Simulation summary

ordered Sc<sub>0.5</sub>In<sub>0.5</sub>N in Pmn2<sub>1</sub>, +2.4% uniaxial strain along [001] by r2SCAN+D3(BJ) => lowest zone-center optical phonon frequency (negative if imaginary) 94.92 cm⁻¹, average ε<sub>∞</sub> 6.357, orientationally averaged refractive index in the long-wavelength limit 2.521
ordered Mg<sub>0.5</sub>Zn<sub>0.5</sub>O in P3m1 by PET-OMat-S (machine-learned potential) => lowest zone-center optical phonon frequency (negative if imaginary) 131.6 cm⁻¹
ordered Sr<sub>0.5</sub>Ca<sub>0.5</sub>TiO<sub>3</sub> in I-42m, +4.5% shear strain between [100] and [001] by PBEsol => lowest zone-center optical phonon frequency (negative if imaginary) -48.66 cm⁻¹
alpha-molybdenum disilicide by PBE => lowest zone-center optical phonon frequency (negative if imaginary) 266.8 cm⁻¹
low quartz (silicon dioxide), +1% uniaxial strain along [1-100] by rigid-ion Morse (force field) => lowest zone-center optical phonon frequency (negative if imaginary) 160.7 cm⁻¹
ordered TaSi<sub>0.5</sub>Ge<sub>0.5</sub> in Pmm2, +0.5% uniaxial strain along [010] by r2SCAN => lowest zone-center optical phonon frequency (negative if imaginary) 127.0 cm⁻¹
Rb3Sb2Cl9 in P321, on the lattice of Cs3Sb2Cl9 by PBEsol => lowest zone-center optical phonon frequency (negative if imaginary) -29.82 cm⁻¹, average ε<sub>∞</sub> 3.519, orientationally averaged refractive index in the long-wavelength limit 1.876, extraordinary minus ordinary refractive index -0.011
tantalum tungsten sulfide TaWS<sub>4</sub>, freestanding sheet, +1.5% biaxial strain in its plane by PBEsol => lowest zone-center optical phonon frequency (negative if imaginary) 112.2 cm⁻¹
ordered Ca<sub>0.5</sub>Ba<sub>0.5</sub>SnO<sub>3</sub> in P4/mmm by MACE-MPA-0 (machine-learned potential) => lowest zone-center optical phonon frequency (negative if imaginary) -126.6 cm⁻¹
1T-platinum diselenide, -3% biaxial strain in the (0001) plane, other dimensions held by PBE+D3(BJ) => lowest zone-center optical phonon frequency (negative if imaginary) 167.3 cm⁻¹
ferroelectric LN, -3% uniaxial strain along [1-100] by r2SCAN => lowest zone-center optical phonon frequency (negative if imaginary) 160.8 cm⁻¹, average ε<sub>∞</sub> 4.907, orientationally averaged refractive index in the long-wavelength limit 2.215; vs experiment: unstrained LiNbO3 (R3c): electronic permittivity = 4.5 (single crystal, at 1060 nm, square of refractive index at 1.06 um), refractive index = 2.2 (at 1550 nm)
strontium zirconium lead oxide Sr<sub>2</sub>ZrPbO<sub>6</sub> in P4/mmm by PBE => lowest zone-center optical phonon frequency (negative if imaginary) -49.21 cm⁻¹
L10 PtZn in P4/mmm, -1% biaxial strain in the (001) plane by LDA => lowest zone-center optical phonon frequency (negative if imaginary) 160.8 cm⁻¹
zinc-blende CdS in F-43m, +1.5% biaxial strain in the (111) plane by PBEsol => lowest zone-center optical phonon frequency (negative if imaginary) 226.8 cm⁻¹
intermetallic NbCu in P4/mmm by PBE => lowest zone-center optical phonon frequency (negative if imaginary) 172.4 cm⁻¹
cubic lead hafnate in Pm-3m by PBEsol => lowest zone-center optical phonon frequency (negative if imaginary) -112.3 cm⁻¹
La2ScRuO6 in No. 123 by SevenNet-l3i5 (machine-learned potential) => lowest zone-center optical phonon frequency (negative if imaginary) -105.9 cm⁻¹
L12 TiRh<sub>3</sub> by PBEsol => lowest zone-center optical phonon frequency (negative if imaginary) 171.8 cm⁻¹
cobalt(II) chloride, freestanding sheet, +1.2% biaxial strain in its plane by r2SCAN => lowest zone-center optical phonon frequency (negative if imaginary) 157.3 cm⁻¹
4H-silicon carbide, +2.25% biaxial strain in the (0001) plane, other dimensions held by LDA => lowest zone-center optical phonon frequency (negative if imaginary) 191.1 cm⁻¹, average ε<sub>∞</sub> 7.190; vs experiment: unstrained SiC (4-layer polytype, P63mc): electronic permittivity = 6.78 (along c, fit to measured refractive indices)
lead(II) chloride, freestanding sheet, +3% biaxial strain in its plane by PBE => lowest zone-center optical phonon frequency (negative if imaginary) 62.65 cm⁻¹
beryllium zinc selenide BeZnSe<sub>2</sub> in P3m1 by revPBE (remark: doubtful) => lowest zone-center optical phonon frequency (negative if imaginary) 72.25 cm⁻¹
ordered ZnSe<sub>0.5</sub>Te<sub>0.5</sub> in P3m1, -1.5% biaxial strain in the (11-20) plane by PBE+D3 => lowest zone-center optical phonon frequency (negative if imaginary) 25.04 cm⁻¹
Hf2Li in I4/mmm by PBEsol => lowest zone-center optical phonon frequency (negative if imaginary) 127.5 cm⁻¹